wurtzite zinc oxide in P6₃mc (+1.2% (0001) biaxial strain) was studied in PBEsol on HSE06 bands+SOC, where its spherically averaged electron mobility μn (300 K) equals 307.9 cm2/V·s, its average electron mobility μe parallel to the strain plane at 300 K equals 338.9 cm2/V·s and its out-of-plane electron mobility at 300 K under in-plane strain equals 246.1 cm2/V·s. Measurements on unstrained ZnO (zincite, P63mc) find an electron mobility of 200 cm²/(V s) (lattice mobility). zinc-blende aluminum phosphide in F4̄3m (+1.6% axial strain in the [001] direction) was studied in PBEsol on HSE06 bands+SOC, where its spherically averaged electron mobility μn (300 K) equals 568.2 cm2/V·s, its electron mobility along the stress direction at 300 K equals 715.6 cm2/V·s, its mean electron mobility transverse to the applied stress at 300 K equals 494.5 cm2/V·s, its orientation-averaged mobility of holes at 300 K equals 134.5 cm2/V·s, its μh along the stress axis at 300 K equals 120.2 cm2/V·s and its average μh normal to the stress axis at 300 K equals 141.7 cm2/V·s. When unstrained AlP (F-43m) is measured, the electron mobility is 80 cm²/(V s) (295 K, Hall mobility). Within PBEsol on HSE06 bands+SOC, wurtzite gallium nitride (-1% axial strain in the [0001] direction) is found to have a spherically averaged electron mobility μn (300 K) of 1563 cm2/V·s, an electron mobility along the stress direction at 300 K of 1348 cm2/V·s, a mean electron mobility transverse to the applied stress at 300 K of 1671 cm2/V·s, an orientation-averaged mobility of holes at 300 K of 76.12 cm2/V·s, a μh along the stress axis at 300 K of 112.3 cm2/V·s and an average μh normal to the stress axis at 300 K of 58.02 cm2/V·s. When unstrained GaN (wurtzite, P63mc) is measured, the electron mobility is 1250 cm²/(V s) and the hole mobility is 30 cm²/(V s) (300 K). BeZnSeTe in P3m1 (-1% biaxial strain in the (0001) plane) was studied in PBEsol on HSE06 bands+SOC, where its spherically averaged electron mobility μn (300 K) equals 844.1 cm2/V·s, its average electron mobility μe parallel to the strain plane at 300 K equals 818.2 cm2/V·s, its out-of-plane electron mobility at 300 K under in-plane strain equals 896.0 cm2/V·s, its orientation-averaged mobility of holes at 300 K equals 236.5 cm2/V·s, its mean μp within the strained plane at T = 300 K equals 306.3 cm2/V·s and its p-type carrier mobility at 300 K, perpendicular to the plane of applied strain equals 96.92 cm2/V·s. Within PBEsol on HSE06 bands+SOC, zinc-blende cadmium selenide (+1% (001) biaxial strain) is found to have a spherically averaged electron mobility μn (300 K) of 750.9 cm2/V·s, an average electron mobility μe parallel to the strain plane at 300 K of 750.5 cm2/V·s, an out-of-plane electron mobility at 300 K under in-plane strain of 751.7 cm2/V·s, an orientation-averaged mobility of holes at 300 K of 55.02 cm2/V·s, a mean μp within the strained plane at T = 300 K of 48.90 cm2/V·s and a p-type carrier mobility at 300 K, perpendicular to the plane of applied strain of 67.25 cm2/V·s. In the lab, unstrained CdSe (zincblende, F-43m) shows a hole mobility of 10 cm²/(V s) (intrinsic). In the lab, unstrained CdSe (β, F-43m) shows an electron mobility of 500 cm²/(V s) (single crystal, 300 K, largest measured, nearly pure). Within PBEsol on HSE06 bands+SOC, zinc silicon nitride in R3̄m (+3% axial strain in the [11̄00] direction) (remark: doubtful) is found to have a spherically averaged electron mobility μn (300 K) of 123.3 cm2/V·s, an electron mobility along the stress direction at 300 K of 131.7 cm2/V·s and a mean electron mobility transverse to the applied stress at 300 K of 119.1 cm2/V·s. cubic boron arsenide (+1% (001) biaxial strain) was studied in PBEsol on HSE06 bands+SOC, where its spherically averaged electron mobility μn (300 K) equals 2015 cm2/V·s, its average electron mobility μe parallel to the strain plane at 300 K equals 2799 cm2/V·s, its out-of-plane electron mobility at 300 K under in-plane strain equals 446.9 cm2/V·s, its orientation-averaged mobility of holes at 300 K equals 4969 cm2/V·s, its mean μp within the strained plane at T = 300 K equals 5145 cm2/V·s and its p-type carrier mobility at 300 K, perpendicular to the plane of applied strain equals 4618 cm2/V·s. magnesium silicide in Fm3̄m was studied in PBEsol on HSE06 bands+SOC, where its spherically averaged electron mobility μn (300 K) equals 531.4 cm2/V·s, its electron mobility along the stress direction at 300 K equals 531.4 cm2/V·s, its mean electron mobility transverse to the applied stress at 300 K equals 531.4 cm2/V·s, its orientation-averaged mobility of holes at 300 K equals 158.5 cm2/V·s, its μh along the stress axis at 300 K equals 158.5 cm2/V·s and its average μh normal to the stress axis at 300 K equals 158.5 cm2/V·s. In experiments on Mg2Si (Fm-3m), the electron mobility is 406 cm²/(V s) (CaF2 type, 300 K) and the hole mobility is 70 cm²/(V s) (antifluorite, 298 K). 2H-tin disulfide in P3̄m1 (-1% (0001) biaxial strain) was studied in PBEsol on HSE06 bands+SOC, where its spherically averaged electron mobility μn (300 K) equals 74.48 cm2/V·s, its average electron mobility μe parallel to the strain plane at 300 K equals 80.93 cm2/V·s, its out-of-plane electron mobility at 300 K under in-plane strain equals 61.58 cm2/V·s, its orientation-averaged mobility of holes at 300 K equals 12.24 cm2/V·s, its mean μp within the strained plane at T = 300 K equals 7.551 cm2/V·s and its p-type carrier mobility at 300 K, perpendicular to the plane of applied strain equals 21.62 cm2/V·s. As measured, unstrained SnS2 (P-3m1) has an electron mobility of 50 cm²/(V s) (single crystal). 3C-silicon carbide in F4̄3m (at a pressure of 5 GPa) was studied in PBEsol on HSE06 bands+SOC, where its spherically averaged electron mobility μn (300 K) equals 2182 cm2/V·s and its orientation-averaged mobility of holes at 300 K equals 162.5 cm2/V·s. In the lab, SiC (3C, F-43m) at ambient pressure shows a hole mobility of 100 cm²/(V s) (298 K). In the lab, SiC (F-43m) at ambient pressure shows an electron mobility of 800 cm²/(V s) (295 K, Hall mobility). Within PBEsol on HSE06 bands+SOC, delafossite silver indium oxide is found to have a spherically averaged electron mobility μn (300 K) of 338.2 cm2/V·s, a mobility of electrons within the basal plane at T = 300 K of 298.7 cm2/V·s, an electron mobility along the c axis at 300 K of 417.2 cm2/V·s, an average electron mobility μe parallel to the strain plane at 300 K of 298.7 cm2/V·s and an out-of-plane electron mobility at 300 K under in-plane strain of 417.2 cm2/V·s. In experiments on AgInO2 (delafossite, R-3m), the electron mobility is 1.4 cm²/(V s) (film, 3.3e+20 carriers per cm³, 298 K, Hall mobility, Sn-doped, degenerate n-type). GeSiC2 in P-6m2 (+0.75% shear strain between [11-20] and [0001]) was studied in PBEsol on HSE06 bands+SOC, where its spherically averaged electron mobility μn (300 K) equals 158.6 cm2/V·s and its orientation-averaged mobility of holes at 300 K equals 51.32 cm2/V·s. Within PBEsol on HSE06 bands+SOC, AlB₃N₄ in P4̄m2 (-1.5% (100) biaxial strain) is found to have a spherically averaged electron mobility μn (300 K) of 387.8 cm2/V·s, an average electron mobility μe parallel to the strain plane at 300 K of 430.4 cm2/V·s, an out-of-plane electron mobility at 300 K under in-plane strain of 302.6 cm2/V·s, an orientation-averaged mobility of holes at 300 K of 73.87 cm2/V·s, a mean μp within the strained plane at T = 300 K of 103.3 cm2/V·s and a p-type carrier mobility at 300 K, perpendicular to the plane of applied strain of 15.05 cm2/V·s. Within PBEsol on HSE06 bands+SOC, rock-salt BaTe in Fm-3m (+0.75% uniaxial strain along [110]) is found to have a spherically averaged electron mobility μn (300 K) of 55.99 cm2/V·s, an electron mobility along the stress direction at 300 K of 56.09 cm2/V·s, a mean electron mobility transverse to the applied stress at 300 K of 55.93 cm2/V·s, an orientation-averaged mobility of holes at 300 K of 39.48 cm2/V·s, a μh along the stress axis at 300 K of 37.69 cm2/V·s and an average μh normal to the stress axis at 300 K of 40.38 cm2/V·s. zinc-blende ZnSe (at a pressure of 1 GPa) was studied in PBEsol on HSE06 bands+SOC, where its spherically averaged electron mobility μn (300 K) equals 817.8 cm2/V·s and its orientation-averaged mobility of holes at 300 K equals 83.01 cm2/V·s. Measurements on ZnSe (F-43m) at ambient pressure find an electron mobility of 600 cm²/(V s) (295 K). Measurements on ZnSe (zincblende, F-43m) at ambient pressure find a hole mobility of 28 cm²/(V s) (300 K, intrinsic). Within PBEsol on HSE06 bands+SOC, ordered Sc₀.₅In₀.₅N in R3m is found to have a spherically averaged electron mobility μn (300 K) of 762.8 cm2/V·s, a mobility of electrons within the basal plane at T = 300 K of 828.7 cm2/V·s, an electron mobility along the c axis at 300 K of 631.1 cm2/V·s, an electron mobility along the stress direction at 300 K of 828.7 cm2/V·s, a mean electron mobility transverse to the applied stress at 300 K of 729.9 cm2/V·s and an orientation-averaged mobility of holes at 300 K of 25.92 cm2/V·s. Within PBEsol on HSE06 bands+SOC, CdZnSSe in R3m is found to have a spherically averaged electron mobility μn (300 K) of 551.4 cm2/V·s, a mobility of electrons within the basal plane at T = 300 K of 546.4 cm2/V·s, an electron mobility along the c axis at 300 K of 561.6 cm2/V·s, an orientation-averaged mobility of holes at 300 K of 56.11 cm2/V·s, a 300 K ab-plane hole mobility μh of 68.06 cm2/V·s and a μh along c at 300 K of 32.23 cm2/V·s. Within PBEsol on HSE06 bands+SOC, zinc-blende cadmium sulfide (-3.6% (001) biaxial strain) is found to have a spherically averaged electron mobility μn (300 K) of 389.5 cm2/V·s, an average electron mobility μe parallel to the strain plane at 300 K of 384.8 cm2/V·s, an out-of-plane electron mobility at 300 K under in-plane strain of 398.9 cm2/V·s, an orientation-averaged mobility of holes at 300 K of 42.23 cm2/V·s, a mean μp within the strained plane at T = 300 K of 42.79 cm2/V·s and a p-type carrier mobility at 300 K, perpendicular to the plane of applied strain of 41.11 cm2/V·s. As measured, unstrained CdS (hexagonal, P63mc) has a hole mobility of 50 cm²/(V s) (300 K, highest reported). As measured, unstrained CdS (sphalerite, F-43m) has an electron mobility of 20 cm²/(V s). Within PBEsol on HSE06 bands+SOC, ordered CdS₀.₅Se₀.₅ in P4̄m2 (-1.6% (001) biaxial strain) is found to have a spherically averaged electron mobility μn (300 K) of 546.7 cm2/V·s, an average electron mobility μe parallel to the strain plane at 300 K of 550.5 cm2/V·s, an out-of-plane electron mobility at 300 K under in-plane strain of 539.1 cm2/V·s, an orientation-averaged mobility of holes at 300 K of 54.08 cm2/V·s, a mean μp within the strained plane at T = 300 K of 61.29 cm2/V·s and a p-type carrier mobility at 300 K, perpendicular to the plane of applied strain of 39.66 cm2/V·s. zinc-blende GaP in F-43m (+0.8% biaxial strain in the (001) plane) was studied in PBEsol on HSE06 bands+SOC, where its spherically averaged electron mobility μn (300 K) equals 443.0 cm2/V·s, its average electron mobility μe parallel to the strain plane at 300 K equals 595.8 cm2/V·s, its out-of-plane electron mobility at 300 K under in-plane strain equals 137.6 cm2/V·s, its orientation-averaged mobility of holes at 300 K equals 336.8 cm2/V·s, its mean μp within the strained plane at T = 300 K equals 308.6 cm2/V·s and its p-type carrier mobility at 300 K, perpendicular to the plane of applied strain equals 393.1 cm2/V·s. As measured, GaP (zincblende, F-43m) has an electron mobility of 160 cm²/(V s) (300 K, donor density about 1e17 cm-3). As measured, unstrained GaP (F-43m) has a hole mobility of 150 cm²/(V s) (300 K, handbook's upper value for pure samples). CaGaSiH in P3m1 was studied in PBEsol on HSE06 bands+SOC, where its spherically averaged electron mobility μn (300 K) equals 289.5 cm2/V·s, its mobility of electrons within the basal plane at T = 300 K equals 351.6 cm2/V·s, its electron mobility along the c axis at 300 K equals 165.2 cm2/V·s, its average electron mobility μe parallel to the strain plane at 300 K equals 351.6 cm2/V·s, its out-of-plane electron mobility at 300 K under in-plane strain equals 165.2 cm2/V·s and its orientation-averaged mobility of holes at 300 K equals 421.9 cm2/V·s. Within PBEsol on HSE06 bands+SOC, BaAlGeH in P3m1 (+0.8% uniaxial strain along [0001]) is found to have a spherically averaged electron mobility μn (300 K) of 124.5 cm2/V·s, an electron mobility along the stress direction at 300 K of 44.23 cm2/V·s, a mean electron mobility transverse to the applied stress at 300 K of 164.6 cm2/V·s, an orientation-averaged mobility of holes at 300 K of 162.0 cm2/V·s, a μh along the stress axis at 300 K of 80.80 cm2/V·s and an average μh normal to the stress axis at 300 K of 202.6 cm2/V·s. Within PBEsol on HSE06 bands+SOC, zinc-blende GaAs in F-43m (-3% biaxial strain in the (001) plane) is found to have a spherically averaged electron mobility μn (300 K) of 7340 cm2/V·s, an average electron mobility μe parallel to the strain plane at 300 K of 7531 cm2/V·s, an out-of-plane electron mobility at 300 K under in-plane strain of 6959 cm2/V·s, an orientation-averaged mobility of holes at 300 K of 1077 cm2/V·s, a mean μp within the strained plane at T = 300 K of 1266 cm2/V·s and a p-type carrier mobility at 300 K, perpendicular to the plane of applied strain of 699.5 cm2/V·s. Experimentally, unstrained GaAs (F-43m) has an electron mobility of 8500 cm²/(V s) (300 K, handbook's upper value for pure samples) and a hole mobility of 400 cm²/(V s) (bulk). Within PBEsol on HSE06 bands+SOC, BeZnS₂ in P3m1 is found to have a spherically averaged electron mobility μn (300 K) of 78.50 cm2/V·s, a mobility of electrons within the basal plane at T = 300 K of 82.73 cm2/V·s, an electron mobility along the c axis at 300 K of 70.05 cm2/V·s, an average electron mobility μe parallel to the strain plane at 300 K of 82.73 cm2/V·s, an out-of-plane electron mobility at 300 K under in-plane strain of 70.05 cm2/V·s and an orientation-averaged mobility of holes at 300 K of 52.52 cm2/V·s. Within PBEsol on HSE06 bands+SOC, magnesium acetylide in I4/mmm is found to have a spherically averaged electron mobility μn (300 K) of 71.66 cm2/V·s, a mobility of electrons within the basal plane at T = 300 K of 56.49 cm2/V·s and an electron mobility along the c axis at 300 K of 102.0 cm2/V·s. zinc-blende ZnTe (at a pressure of 2 GPa) was studied in PBEsol on HSE06 bands+SOC, where its spherically averaged electron mobility μn (300 K) equals 1548 cm2/V·s and its orientation-averaged mobility of holes at 300 K equals 201.9 cm2/V·s. As measured, ZnTe (sphalerite, F-43m) at ambient pressure has an electron mobility of 340 cm²/(V s) (298 K). As measured, ZnTe (zinc blende, F-43m) at ambient pressure has a hole mobility of 100 cm²/(V s) (approximate). cubic rubidium sulfide (at a pressure of 4 GPa) was studied in PBEsol on HSE06 bands+SOC, where its spherically averaged electron mobility μn (300 K) equals 80.10 cm2/V·s. Within PBEsol on HSE06 bands+SOC, GaInN2 in R3m is found to have a spherically averaged electron mobility μn (300 K) of 2587 cm2/V·s, a mobility of electrons within the basal plane at T = 300 K of 2494 cm2/V·s, an electron mobility along the c axis at 300 K of 2772 cm2/V·s, an orientation-averaged mobility of holes at 300 K of 85.38 cm2/V·s, a 300 K ab-plane hole mobility μh of 110.9 cm2/V·s and a μh along c at 300 K of 34.25 cm2/V·s. wurtzite zinc sulfide (+0.5% axial strain in the [0001] direction) was studied in PBEsol on HSE06 bands+SOC, where its spherically averaged electron mobility μn (300 K) equals 457.1 cm2/V·s, its electron mobility along the stress direction at 300 K equals 478.1 cm2/V·s, its mean electron mobility transverse to the applied stress at 300 K equals 446.5 cm2/V·s, its orientation-averaged mobility of holes at 300 K equals 41.22 cm2/V·s, its μh along the stress axis at 300 K equals 30.06 cm2/V·s and its average μh normal to the stress axis at 300 K equals 46.80 cm2/V·s. Experiment gives unstrained ZnS (phase not stated) an electron mobility of 180 cm²/(V s) (300 K, high purity) and a hole mobility of 10 cm²/(V s) (single crystal, 300 K). Within PBEsol on HSE06 bands+SOC, InB₃N₄ in P4̄3m is found to have a spherically averaged electron mobility μn (300 K) of 82.71 cm2/V·s. tetragonal SiS2 in I-42d (-4.5% biaxial strain in the (001) plane) was studied in PBEsol on HSE06 bands+SOC, where its spherically averaged electron mobility μn (300 K) equals 161.9 cm2/V·s, its average electron mobility μe parallel to the strain plane at 300 K equals 161.6 cm2/V·s, its out-of-plane electron mobility at 300 K under in-plane strain equals 162.5 cm2/V·s, its orientation-averaged mobility of holes at 300 K equals 21.26 cm2/V·s, its mean μp within the strained plane at T = 300 K equals 22.02 cm2/V·s and its p-type carrier mobility at 300 K, perpendicular to the plane of applied strain equals 19.72 cm2/V·s. Within PBEsol on HSE06 bands+SOC, GaAl₂N₃ in P3m1 (-3% (0001) biaxial strain) is found to have a spherically averaged electron mobility μn (300 K) of 416.0 cm2/V·s, an average electron mobility μe parallel to the strain plane at 300 K of 379.8 cm2/V·s, an out-of-plane electron mobility at 300 K under in-plane strain of 488.5 cm2/V·s, an orientation-averaged mobility of holes at 300 K of 29.25 cm2/V·s, a mean μp within the strained plane at T = 300 K of 43.38 cm2/V·s and a p-type carrier mobility at 300 K, perpendicular to the plane of applied strain of 0.969 cm2/V·s.